Within DFT-HSE06, beta-I₂P₄S₃ is found to have a computed band gap of 2.43 eV. Within DFT-r2SCAN, La₂O₁₂ReSb₂V in P2₁/m, No. 11 is found to have a computed band gap of 2.80 eV. Mg₇Y in P-43m, No. 215 was studied in DFT-r2SCAN, where its computed band gap equals 0.00 eV. Within r2SCAN+rVV10, CsMgSiTe₃ in P2₁/c, No. 14 is found to have a computed band gap of 2.28 eV. Within DFT-HSE06, PtZrO4 in P-421m is found to have a computed band gap of 2.70 eV. Within DFT-HSE06, Al₄BiF₃₀In₄Li in P-1, No. 2 is found to have a computed band gap of 3.96 eV. Cs₂S₃Sb₂Te in P-1, No. 2 was studied in r2SCAN+rVV10, where its computed band gap equals 1.62 eV. Within HSEsol, AuBa₂₄In₁₆P₃₁ in P1, No. 1 is found to have a computed band gap of 1.11 eV. Within DFT-HSE06, NaNbO₆Te in R3, No. 146 is found to have a computed band gap of 3.66 eV. Ag₂BaS₂Se₂Si in C2, No. 5 was studied in DFT-r2SCAN, where its computed band gap equals 1.13 eV. Within DFT-HSE06, Ge₃Si in P-4m2, No. 115 is found to have a computed band gap of 0.95 eV. Within DFT-HSE06, Ag₂GeHgS₃Se in Cm, No. 8 is found to have a computed band gap of 1.06 eV. Within r2SCAN+U, Ba₄Mn₈O₂₇Sr₅Ti in R3m, No. 160 is found to have a computed band gap of 2.58 eV. ScAg3Hg4 in Im-3m was studied in DFT-r2SCAN, where its computed band gap equals 0.00 eV. C₉GeSi₈ in P3m1, No. 156 was studied in DD-r2SCANH with spin-orbit coupling, where its computed band gap equals 2.95 eV. FGe₂S₃ in R3, No. 146 was studied in DFT-HSE06, where its computed band gap equals 0.71 eV. Within DFT-HSE06, Cu₇Se₄ in I4₁/amd, No. 141 is found to have a computed band gap of 0.00 eV. Ca₃GeS₂Se₂ in Cm, No. 8 was studied in G0W0 with spin-orbit coupling, where its computed band gap equals 1.70 eV. Within DFT-HSE06, Li7Ag32AuF40 in P1 is found to have a computed band gap of 1.24 eV. Within DFT-r2SCAN, Fe₇Mn₂Si₃ in P-1, No. 2 is found to have a computed band gap of 0.00 eV. Within DFT-r2SCAN, CoMoSi in Ama2, No. 40 is found to have a computed band gap of 0.00 eV. PtTe in P-3m1 was studied in r2SCAN+D4, where its computed band gap equals 0.00 eV. Measurements on PtTe (R-3m) find a band gap of 0 eV (a metal, no gap). Within DFT-r2SCAN, Ag₂Hg₂LiMg₂S₁₀Tl₃ in C222, No. 21 is found to have a computed band gap of 0.65 eV. S₆SiW₂ in P2, No. 3 was studied in G0W0 with spin-orbit coupling, where its computed band gap equals 2.14 eV. Within DFT-HSE06, Th2FeNiSb2 in I-42d is found to have a computed band gap of 0.83 eV. BaGd3YSi3O13 in P63 was studied in DFT-HSE06, where its computed band gap equals 6.39 eV. Ca₂GaO₆Sb in P2₁/c, No. 14 was studied in an optimally tuned hybrid with spin-orbit coupling, where its computed band gap equals 5.23 eV. Within DFT-HSE06, YWN3 in C2/c is found to have a computed band gap of 3.38 eV. Within DFT-HSE06, AsP₆ in P2, No. 3 is found to have a computed band gap of 2.02 eV. Within DD-r2SCANH with spin-orbit coupling, Ba₂BrP₇ in P2₁/m, No. 11 is found to have a computed band gap of 2.67 eV. Within DFT-r2SCAN, AgH₂P in I422, No. 97 is found to have a computed band gap of 1.68 eV. Within HSE06 with spin-orbit coupling, zinc-blende GeSi is found to have a computed band gap of 1.02 eV. As measured, Si0.5Ge0.5 (alloy, amorphous) has an optical gap of 1.43 eV (film, hydrogenated a-Si,Ge:H, about 50 at.% Ge, magnetron sputtered, Tauc plot).